Calculated properties

lillianite Pb₃Bi₂S₆
functional: LDA
formation enthalpy: -0.47 eV/atom

NdB6 (Pm-3m)
functional: LDA
aggregate shear modulus: 118 GPa
orientation-averaged Young's modulus: 294 GPa
Poisson coefficient ν in the isotropic approximation: 0.242
C11: 500 GPa
C12: 35.0 GPa
C13: 35.0 GPa
experiment: C11 = 469 GPa (single crystal, 200 K, ultrasonic), C12 = 73 GPa (single crystal, 200 K, ultrasonic)

L10 TiAl
functional: r2SCAN+rVV10
remark: in its own antiferromagnetic order
magnetization M: 0.00 μ_B/atom

KEuPSe4 (P21/m)
functional: optB86b-vdW
calculated band-gap energy: 0.00 eV
experiment: optical gap = 1.88 eV (at an unstated temperature)